S7SeSn4 (space group R3m), +3.6% biaxial strain parallel to (0001); PW91; electron band mass 0.23 mₑ
Ag3Ni3Sn2 (space group Amm2), -1% biaxial strain parallel to (001); PET-OMat-S (machine-learned potential); strain energy per atom 0.999 meV per atom; mean in-plane stress σ∥ (positive = tensile) -0.976 GPa
silicon carbide (space group P3m1), -1.2% biaxial strain parallel to (10-10); GGA-PBEsol; minimum optical phonon frequency ω_min at the Γ point (imaginary modes negative) 162.1 cm^-1; mean clamped-ion dielectric constant 7.084; direction-averaged n(0) 2.662; vs lab value: unstrained SiC (hexagonal, P63mc): refractive index 2.68 (single crystal, at 495.9 nm, 298 K); unstrained SiC (phase not stated): electronic permittivity 6.52 (300 K)
hexagonal indium nitride; r²SCAN (remark: without LO-TO splitting); ω_max(Γ) 571 cm^-1; vs lab value: InN (F-43m): highest zone-centre phonon 457 cm⁻¹ (film, Raman scattering)